DFT results

rVV10 gives Te₄TiZr in C2/m a minimum distance from Zr to its nearest neighbors of 2.912 angstrom and a maximum first-shell Zr–neighbour separation r_max of 2.912 angstrom.
SCAN gives CdSe₃Zn₂ in Imm2 a calculated band gap Eg of 1.35 eV.
PBEsol predicts that CuGe₂Zr in P4/nmm has a cell volume per atom of 16.1 Å³ per atom.
PET-OMat-S (machine-learned potential) gives GeSr₂ in Fm3̄m (remark: without LO-TO splitting) an ω_max(Γ) of 119 cm⁻¹.
HSE06+BSE gives AlO₄ScZn in R3m ([0001] axis strained uniaxially by +1.2%) an Eb (lowest direct exciton) of 0.486 eV, an E_opt (first bright exciton) of 4.505 eV and a real part of the complex refractive index at 589 nm with excitonic effects of 2.005.
PBEsol0 gives Cd3ZnSe2Te2 in R3m a cell volume per atom of 29.3 Å³ per atom.
LDA gives KMgSbCl6 in P312 (remark: doubtful) a hole conductivity effective mass (directional harmonic mean) of 4.524 m_0.
TASK gives AsMgRb in P4/nmm a calculated minimum direct band gap of 3.375 eV.
rVV10 predicts that rhombohedral MoS₂ ([11̄00] axis strained uniaxially by +2%) has a cell volume per atom of 18.6 Å³ per atom. When unstrained MoS2 (R3m) is measured, the volume is 17.68 Å³/atom (diffraction).
r2SCAN+D3(BJ)-ATM predicts that CuNbO₃ in C2/m (remark: doubtful) has a ⟨ε∞⟩ of 5.856 and a direction-averaged n(0) of 2.420.
LDA predicts that MgCd4Te3S2 in Cm has a calculated band gap Eg of 0.56 eV.
HSE06 predicts that Cu₃Ru in Pm3̄m has a B0 of 175 GPa.